MoW₃Se₈ [Pmm2, #25] (-3% uniaxial strain along [010]) was studied in PET-OMat-S+D3(BJ) (machine-learned potential), where its E_strain equals 3.904 meV per atom and its uniaxial tensile stress (negative in compression) equals -2.267 GPa. Within DFT-PBEsol, CaTe [P6₃/mmc, #194] is found to have an ε_s of 8.4. Zn₂Mg₂Se₃Te [P3m1, #156] (on the lattice of Mg2Cd2Se3Te) was studied in DFT-PBE, where its mean NN distance equals 2.652 Å and its ⟨d⟩ from the Zn site to its 4 NNs equals 2.660 Å. GeSi₇ [I-42m, #121] was studied in DFT-PBEsol, where its Debye temperature (elastic) equals 567.4 K. Within DFT (r2SCAN), ZnMgO₂ [Cm, #8] is found to have an atomic volume of 11.8 A^3/atom. Within PET-OMat-S (machine-learned potential), CoAs [P63/mmc] is found to have an atomic volume of 13.9 A^3/atom. Experimentally, CoAs (Cmcm) has a volume of 13.43 Å³/atom (diffraction). Within GFN1-xTB (tight binding), MoRu₁₁ [Pmm2, #25] (+1% uniaxial strain along [100]) is found to have an E_strain of 1.380 meV per atom and a uniaxial tensile stress (negative in compression) of 2.961 GPa. Within MACE-MPA-0+D3(BJ) (machine-learned potential), TiBa₂SiO₆ [Fm-3m, #225] (remark: without LO-TO splitting) is found to have a highest-frequency Γ mode without LO–TO splitting of 678 1/cm. Within DFT (LDA), Ta₃HfSi₄ [Pmma, #51] (at 3 GPa) is found to have an atomic volume of 15.3 A^3/atom. Within DFT-PBE, a 2D form of SnHf₂S₃Se₃ (-1.5% biaxial strain in its plane) is found to have a directionally averaged hole effective mass (harmonic mean) of 0.228 m₀, an E_strain of 4.866 meV per atom and a mean normal membrane stress (tension positive) of -1.300 N/m. CrMo₂Sc [P2/m, #10] (+2% biaxial strain in the (100) plane) was studied in DFT (r2SCAN), where its DOS near E_F (about ±0.2 eV) equals 0.957 states/eV per atom and its ⟨v_F⟩ equals 3.725 10⁵ m/s. CdS [P6₃mc, #186] (on the lattice of CdSe) was studied in DFT-PBEsol (remark: without LO-TO splitting), where its highest-frequency Γ mode without LO–TO splitting equals 246 1/cm. In the lab, CdS (F-43m) shows a highest zone-centre phonon of 246 cm⁻¹ (film, 4.1 nm, 100 K, in situ resonant Raman). NiCo [P4/mmm, #123] was studied in EAM (force field), where its atomic volume equals 11.3 A^3/atom. Within DFT (LDA), MgSrGe [F-43m, #216] is found to have a ν_H of 0.279, an aggregate compressional wave velocity V_P of 4.348 km s⁻¹, a transverse sound velocity v_t of the polycrystalline aggregate of 2.408 km s⁻¹ and a Debye temperature (elastic) of 265.9 K. double hexagonal close-packed La (started as P63/mmc) was studied in rSCAN (remark: doubtful), where its ⟨v_F⟩ equals 2.871 10⁵ m/s. PbSnSeTe [P2₁/m, #11] (-1.2% biaxial strain in the (100) plane) was studied in DFT-PBEsol, where its maximum first-shell bond length around tellurium equals 3.198 Å and its strain perpendicular to the (100) plane equals 0.922 %. Within DFT-PBE, PtNi3GeSi3 [Pm] (-3% uniaxial strain along [001]) is found to have a DOS near E_F (about ±0.2 eV) of 0.291 states/eV per atom, an E_strain of 5.183 meV per atom and a uniaxial tensile stress (negative in compression) of -4.268 GPa. AlGa₂Sb₃ [P3m1, #156] was studied in DFT-PBE, where its K_0 equals 45 GPa. Within PET-MAD-S 1.6 (machine-learned potential), B2 AgCl is found to have an atomic volume of 19.9 A^3/atom. In the lab, AgCl (Fm-3m) shows a volume of 21.33 Å³/atom (diffraction). BiRbCs₂F₆ [Fm-3m, #225] (on the lattice of Cs2RbYF6) was studied in DFT-PBE, where its frequency of the lowest Γ-point optical mode (negative values denote imaginary frequencies) equals -85.68 1/cm. Ti₂NiMgO₆ [R3, #146] (+2% biaxial strain in the (0001) plane) was studied in hybrid DFT (HSE06), where its maximum atom-resolved spin moment equals 1.712 Bohr magnetons. Ga₂Th [P6/mmm, #191] (+0.75% biaxial strain in the (0001) plane) was studied in DFT-PBEsol, where its DOS near E_F (about ±0.2 eV) equals 0.229 states/eV per atom, its ⟨v_F⟩ equals 4.292 10⁵ m/s, its E_strain equals 1.330 meV per atom and its average of the two in-plane principal stresses (tension taken as positive) equals 1.326 GPa. NbP [I41md] was studied in DFT-PBEsol, where its K_0 equals 201 GPa. In experiments on it, the bulk modulus is 207 GPa (synchrotron XRD in a diamond anvil cell). Within PBE+D3, Al5NP4 [Imm2] is found to have a formation energy from the elements of -0.71 eV/atom. A sheet of ZrTiSnS6 (on the lattice of ZrTiSnSe6) was studied in DFT-PBEsol, where its mean NN distance equals 2.482 Å, its thickness between the outermost atoms equals 2.953 Å and its ⟨d⟩ from the S site to its 3 NNs equals 2.548 Å. ε-FeSi was studied in DFT-PBEsol, where its ρ_calc equals 6.541 g/cm^3, its mean NN distance equals 2.256 Å, its lattice parameter along the a axis equals 4.401 Å and its ⟨d⟩ from the Fe site to its 13 NNs equals 2.517 Å. As measured, it has a density of 6.1 g/cm³ (cubic, 298 K) and a = 4.486 Å (B20 cubic chiral, single crystal, 300 K, single-crystal X-ray diffraction). SnGe3S2Se2 [Pm] (-2.4% uniaxial strain along [010]) was studied in DFT-PBEsol (remark: doubtful), where its m_e* equals 0.39 m₀. Ti₂HfC₃ [C2/m, #12] (-1% uniaxial strain along [100]) was studied in PET-MAD-S 1.6 (machine-learned potential), where its E_strain equals 1.358 meV per atom and its uniaxial tensile stress (negative in compression) equals -3.942 GPa. Within DFT-PBE, In5Au2Sb7 [R3m] is found to have a DOS near E_F (about ±0.4 eV) of 0.334 states/eV per atom. PdFeB₂ [Amm2, #38] was studied in DFT-PBEsol, where its total magnetic moment per atom equals 0.33 μB/atom. Within RPBE, a 2D form of Bi₄Te₃Se₃ is found to have an EA of 4.51 eV. orthorhombic MgLiN (-3% biaxial strain in the (100) plane) was studied in DFT (r2SCAN), where its calculated bandgap energy equals 2.80 eV. Measurements on unstrained MgLiN (alloy, Fm-3m) find a band gap of 3.3 eV.